DFT results

HSE06 gives PdNiF₆ (R3̄) (applied [0001]–[112̄0] shear of +2.25%) a largest on-site spin moment of 1.792 Bohr magnetons, a strain energy of 0.991 meV/atom and a shear component of the stress tensor of 1.160 GPa.
HSEsol gives MgNiO₂ (I4₁/amd) (remark: not the ground state) a largest on-site spin moment of 1.733 Bohr magnetons.
vdW-DF predicts that Ag2CoSnS4 (I-42m) has a largest on-site spin moment of 2.251 Bohr magnetons.
LDA gives CdCoSnSe₄ (I4̄) (remark: not the ground state) a largest on-site spin moment of 2.101 Bohr magnetons.
PBEsol predicts that RbRuF6 (R-3m) has a largest on-site spin moment of 1.723 Bohr magnetons.
r2SCAN gives NiSnO₃ (R3̄) (-2.25% strain applied along the [112̄0] axis) a largest on-site spin moment of 1.688 Bohr magnetons, a strain energy of 3.962 meV/atom and a uniaxial stress (+ tensile, − compressive) of -4.997 GPa.
LDA predicts that MnHgCl₂ (C2/m) has a largest on-site spin moment of 4.220 Bohr magnetons.
PBEsol+U gives NiSiO₃ (R3̄) (-1.5% strain applied along the [0001] axis) a largest on-site spin moment of 1.791 Bohr magnetons.
vdW-DF2 predicts that CuC₄N₂H₄Cl₂ (C2/m) (P = 6 GPa) has a largest on-site spin moment of 0.516 Bohr magnetons.
HSE06 gives MnGa2S4 (I-4) a largest on-site spin moment of 4.482 Bohr magnetons.
PBEsol+SOC gives Cs₂SrMnBr₆ (Fm3̄m) a largest on-site spin moment of 4.414 Bohr magnetons and a maximum absolute m_orb over all atomic sites of 0.011 Bohr magnetons.
WC gives TaV₂MoO₆ (R3) (P = 5 GPa) (remark: doubtful) a largest on-site spin moment of 1.608 Bohr magnetons.
r2SCAN predicts that Pb₂VO₄ (I4/mmm) (in the Ba₂VO₄ lattice) has a largest on-site spin moment of 0.853 Bohr magnetons.
N12-SX predicts that VInAsF₆ (P3) (in the VInSbF₆ lattice) has a largest on-site spin moment of 2.681 Bohr magnetons.
r2SCANh predicts that NaLa2FeO6 (R-3) has a largest on-site spin moment of 2.645 Bohr magnetons.
PBEsol predicts that Rb₄RuO₄ (C2/m) has a largest on-site spin moment of 1.028 Bohr magnetons.
Measurements on unstrained Ba2LaRuO6 (P-1) find an ordered moment of 1.96 μB (powder, for Ru, neutron diffraction). mTASK predicts that Ba₂LaRuO₆ (R3̄) (+2% [112̄0] uniaxial strain, lateral dimensions fixed) (remark: not the ground state) has a largest on-site spin moment of 2.251 Bohr magnetons.
r2SCAN gives LiRuP₂O₆ (R3) a largest on-site spin moment of 0.659 Bohr magnetons.
PBEsol predicts that Rb2VCl3F (Immm) (+2.4% uniaxial strain along [001], other dimensions held) (remark: not the ground state) has a largest on-site spin moment of 2.320 Bohr magnetons, a strain energy of 1.847 meV/atom and a uniaxial stress (+ tensile, − compressive) of 0.922 GPa.
MS0 predicts that BaNi₂Ti₂O₇ (I4/mmm) (remark: not the ground state) has a largest on-site spin moment of 1.701 Bohr magnetons.
r2SCAN+SOC predicts that CrTiSi₃C₅ (P3m1) ((0001) biaxial strain, ε = -1%) has a largest on-site spin moment of 2.163 Bohr magnetons and a maximum absolute m_orb over all atomic sites of 0.016 Bohr magnetons.
PBEsol predicts that K₃MgCuBiO₆ (C2) has a largest on-site spin moment of 0.580 Bohr magnetons.
HISS predicts that VSTe (R3̄m) has a largest on-site spin moment of 1.759 Bohr magnetons.
r2SCAN gives YCrF₆ (Fm3̄m) (in the YTiF₆ lattice) a largest on-site spin moment of 2.574 Bohr magnetons.